{"compound": "Ba2Sr2P2Te", "space_group": "R-3m", "method": "HSE", "theoretical energy gap [eV]": 2.15}
{"compound": "rock-salt ThN", "space_group": "Fm-3m", "method": "anisotropic Eliashberg theory in PBEsol", "critical temperature within the anisotropic Migdal–Eliashberg formalism [K]": 1.3, "lab value": "superconducting temperature = 3.2 K"}
{"compound": "SrCa2MnN3", "space_group": "No. 11", "method": "r²SCAN", "total magnetic moment per atom [μ_B/atom]": 0.29}
{"compound": "SrZrN2", "space_group": "No. 166", "method": "HSEsol", "total magnetic moment per atom [μ_B/atom]": 0.00}
{"compound": "ZrCoGa", "space_group": "No. 62", "method": "GGA-PBE", "incompressibility [GPa]": 143}
{"compound": "CeWC2", "space_group": "No. 62", "method": "r²SCAN", "average volume per atom [Å3/atom]": 13.5}
{"compound": "RbNa7Co2O6", "space_group": "No. 12", "method": "r²SCAN", "theoretical smallest direct gap [eV]": 1.24}
{"compound": "CeAuAl3", "space_group": "No. 107", "method": "r²SCAN", "crystallographic density Dx [g/cm³]": 6.81, "energy relative to the most stable decomposition products [meV atom⁻¹]": -63, "cohesive energy (E_coh) [eV/atom]": 4.31, "N(EF) [per eV per atom]": 0.29}
{"compound": "Cs2SrFeZr2F14", "space_group": "No. 38", "method": "r2SCAN+U", "theoretical energy gap [eV]": 3.74}
{"compound": "LiOH·2H2O", "space_group": "No. 99", "method": "r2SCAN+rVV10", "crystallographic density Dx [g/cm³]": 1.36, "energy relative to the most stable decomposition products [meV atom⁻¹]": 85, "cohesive energy (E_coh) [eV/atom]": 3.62}
{"compound": "LaGa2Ge2", "space_group": "No. 164", "method": "r²SCAN", "average volume per atom [Å3/atom]": 22.8}
{"compound": "A15 Ti3Ir", "space_group": "No. 223", "system": "spin-restricted", "method": "r²SCAN", "shear elastic modulus [GPa]": 3.7, "modulus of elasticity [GPa]": 10.9}
{"compound": "BaPbHgF6", "space_group": "No. 174", "method": "r²SCAN", "heat of formation [eV/atom]": -2.75}
{"compound": "cubic perovskite CsYbF3", "space_group": "Pm-3m", "method": "GGA-PBE", "total magnetic moment per atom [μ_B/atom]": 0.00}
{"compound": "orthorhombic BaF2", "space_group": "Pnma", "system": "gap: HSE06", "method": "the Bethe-Salpeter equation (on r2SCAN's bands)", "lowest singlet exciton binding energy from the Bethe–Salpeter equation [eV]": 1.200}
{"compound": "Au2MnSn", "space_group": "No. 225", "method": "GGA-PBE", "average volume per atom [Å3/atom]": 19.0}